Al1 Ga1 Mn2 (P4/mmm, no. 123) by GGA-PBEsol → lowest zone-center optical phonon frequency (negative if imaginary) 193.0 cm^-1
2H-InAgO2 (P63/mmc, no. 194) by r²SCAN → c33 320.6 GPa, c44 9.77 GPa, polycrystalline Poisson's ratio ν (Hill average) 0.385
Hg7 Pt1 (Fm-3m, no. 225) by vdW-DF-cx → average DOS within approximately ±0.2 eV of the Fermi level 0.440 states/eV per atom
alpha-BaZrP2O8 (C2/m) by r2SCAN0 → calculated minimum vertical band gap 7.419 eV
Cl1 Cs1 F1 (I4/mmm, no. 139) by GGA-PBEsol (remark: doubtful) → harmonic mean of the directional hole effective masses 4.348 m₀
Fe3 Ge1 O4 (I-42m, no. 121), P = 3 GPa by GGA-PBEsol (remark: not the ground state) → average DOS within approximately ±0.2 eV of the Fermi level 0.689 states/eV per atom, spin polarisation in the vicinity of the Fermi level -98.50 %, largest on-site spin moment 3.374 Bohr magnetons
Ca1 Hg4 Sr5 (P4/mmm, no. 123) by PET-OMat-S (machine-learned potential) (remark: without LO-TO splitting) → highest optical phonon frequency at Γ 121 cm^-1
Pt1 S8 Sn2 V1 (P2/m, no. 10) by vdW-DF-cx → average DOS within approximately ±0.4 eV of the Fermi level 0.301 states/eV per atom, spin polarisation in the vicinity of the Fermi level 57.16 %, largest on-site spin moment 1.221 Bohr magnetons
Fe1 S1 (P63/mmc, no. 194) by MS-PBEl → formation energy per atom -0.19 eV/atom; vs expt.: Fe1 S1 (phase not stated): formation enthalpy -95.1 kJ/mol (298 K)
H6 Ni1 Rb3 (Fm-3m, no. 225) by r²SCAN → V/N 16.1 Å^3/atom
U3O8 (P-62m) by rVV10+U (remark: doubtful) → V/N 16.1 Å^3/atom; vs expt.: U3O8 (C222): volume 15.08 Å³/atom (diffraction)
Au1 Ca1 Sb1 (P63mc, no. 186), (10-10) in-plane biaxial strain of +1.6% by GGA-PBEsol → E_strain 3.344 meV per atom, average in-plane stress (tensile positive) 1.407 GPa
Ge7 Pb1 Se1 Te7 (Cm, no. 8) by r²SCAN → calculated VBM–CBM gap 0.54 eV
O3 W1 (P-421m, no. 113) by GGA-PBEsol (remark: doubtful) → electron band mass 0.33 m₀; vs expt.: O3 W1 (P21/c): electron mass 0.9 m_e (298 K, approximate value)
PtCu3Al3 (R3m) by r²SCAN → ρ_calc 8.117 g/cm^3, average nearest-neighbor distance ⟨dNN⟩ 2.575 Å, lattice parameter a 2.784 Å, unit-cell parameter c 42.68 Å, ⟨dNN⟩ (Pt site, 12-fold coordination) 2.712 Å
Sb4 Se7 Sn1 (P-3m1, no. 164) by r2SCAN+rVV10 → c33 42.15 GPa, c44 23.20 GPa, polycrystalline Poisson's ratio ν (Hill average) 0.245
Hf1 In1 N4 Zr4 (Cm, no. 8) by r²SCAN → calculated VBM–CBM gap 0.00 eV
CuAuBi2Te6 (Cm), +0.8% uniaxial strain along [001] by GGA-PBEsol → E_strain 0.259 meV per atom, axial stress under uniaxial loading (tensile positive) 0.326 GPa
AgAu5In4Sb4 (P-1), +1% biaxial strain in the (100) plane by MACE-MPA-0 (machine-learned potential) → E_strain 0.894 meV per atom, average in-plane stress (tensile positive) 0.583 GPa
Bi2 Ni1 Ti6 (P-62m, no. 189) by HSE → V/N 18.0 Å^3/atom
Ge6 Hf2 Ta1 (C222, no. 21) by HSE → V/N 17.0 Å^3/atom
Hf1 S8 Sn2 Zr1 (P2/m, no. 10), [100], [010] shear strain component = +2.25% by TPSS → calculated VBM–CBM gap 0.32 eV
Ru2CoAgAl6 (Amm2) by BEEF-vdW → calculated VBM–CBM gap 0.00 eV
Al1 F6 Ni1 (R-3, no. 148) by r²SCAN → formation energy per atom -2.86 eV/atom